With DFT (PBEsol), we obtain for Al1 Ga2 O6 Sc1 (Cm, #8) a formation energy of -2.58 eV atom⁻¹.
Calculations on Li4 Nb1 O6 Sb1 (C2, #5) with r2SCAN meta-GGA (remark: doubtful: it includes the strain energy of another functional's geometry) yield a formation energy of -2.22 eV atom⁻¹.
With DFT (PBE), we obtain for Si2 Sr1 (P-3m1, #164) a formation energy of -0.36 eV atom⁻¹. In experiments on Si2 Sr1 (I41/amd), the formation enthalpy is -0.4177 eV/atom (298 K, Knudsen effusion mass spectrometry and weight loss).
With PBE+D3(BJ), we obtain for VSeTe (P-6m2) a formation energy of -0.47 eV atom⁻¹.
Calculations on Co3 Fe2 Pt1 (Cmmm, #65) with DFT (PBEsol) yield a formation energy of 0.00 eV atom⁻¹.
With DFT (PBEsol), we obtain for Au1 Cs2 I6 P1 (P4/mmm, #123) a formation energy of -0.85 eV atom⁻¹.
Calculations on Fe1 Ru2 Sn1 (Fm-3m, #225) with revPBE (remark: doubtful: it includes the strain energy of another functional's geometry) yield a formation energy of 0.05 eV atom⁻¹.
Calculations on O4 Si1 Ti1 (F-43m, #216) with DFT (PBEsol) yield a formation energy of -2.95 eV atom⁻¹.
With BLYP, we obtain for Ni1 Si1 (P63/mmc, #194) (wurtzite-type initial configuration) a formation energy of 0.02 eV atom⁻¹. In the lab, Ni1 Si1 (Pnma) shows a formation enthalpy of -85.9 kJ/mol.
With SevenNet-l3i5 (machine-learned potential), we obtain for Al1 O3 Y1 (P3m1, #156) a formation energy of -2.98 eV atom⁻¹. In experiments on Al1 O3 Y1 (perovskite, Pnma), the formation enthalpy is -1813.4 kJ/mol, or -3.7589 eV/atom (298 K).
With PET-OMat-S (machine-learned potential), we obtain for Al1 In2 N2 Sb1 (Imm2, #44) a formation energy of -0.02 eV atom⁻¹.
With PBE+D3(BJ), we obtain for Mg1 S1 (P63mc, #186) (remark: doubtful: it includes the strain energy of another functional's geometry) a formation energy of -1.52 eV atom⁻¹. In the lab, Mg1 S1 (Fm-3m) shows a formation enthalpy of -351.6 kJ/mol, or -1.822 eV/atom (298 K).